| compound | space group | system | method | result | expt. |
|---|---|---|---|---|---|
| NaTlIn4 | Immm | - | the RPA on formation and cohesion (on r²SCAN's orbitals) | RPA cohesive energy 2.25 eV per atom | - |
| Ac3AgAs4Mg | No. 160 | - | HSE06 | theoretical direct band gap 1.07 eV | - |
| zinc orthotellurate | No. 33 | - | r²SCAN | average volume per atom 11.2 Å3/atom | Zn3TeO6 (C2/c): volume 11.32 Å³/atom (293 K, diffraction) |
| Al2InMoO6 | No. 164 | - | r²SCAN | net magnetization 0.00 Bohr magnetons per atom | - |
| LiY2ZrON3 | R3m | - | r²SCAN+rVV10 | bulk elastic modulus 141 GPa | - |
| calcium ferrite | No. 4 | - | HSE06 | theoretical band gap Eg 4.60 eV | CaFe2O4 (Pnma): band gap 1.9 eV (p-type) |
| AgAlO3 | No. 51 | - | r²SCAN | formation enthalpy -1.56 eV per atom | - |
| Al5LiS8 | No. 216 | - | derived from r²SCAN and from the RPA on formation and cohesion (on r²SCAN's orbitals) | shift in formation energy E_f on going from DFT to RPA -0.10 eV per atom | - |
| BaBe12Zn | Fm-3c | - | r²SCAN | volumetric mass density 3.28 g/cm^3; E_coh 3.41 eV per atom; DOS(EF) 0.124 per eV per atom | - |
| Ga2MgO6Ti | No. 74 | - | r²SCAN | formation enthalpy -2.61 eV per atom | - |
| Co3GaMn2 | No. 166 | - | r²SCAN | net magnetization 2.15 Bohr magnetons per atom | - |
| Al3BSr | No. 123 | - | r²SCAN | volumetric mass density 3.30 g/cm^3; formation energy with respect to competing phases 251 meV per atom; E_coh 3.83 eV per atom; DOS(EF) 0.18 per eV per atom | - |
| Ba3Cd2Sc2As2O5 | I4/mmm | (105) surface | r²SCAN | surface energy σ 0.75 J/m² | - |
| KClO3 phase II | R3m | - | r²SCAN | formation enthalpy -0.80 eV per atom | KClO3 (P21/m): formation enthalpy -397.73 kJ/mol (298.15 K) |
| V5Au2Ge | I4/mcm | - | r²SCAN | theoretical band gap Eg 0.00 eV | - |
| O6Ru2S | No. 4 | - | r²SCAN+rVV10 | formation enthalpy -1.10 eV per atom | - |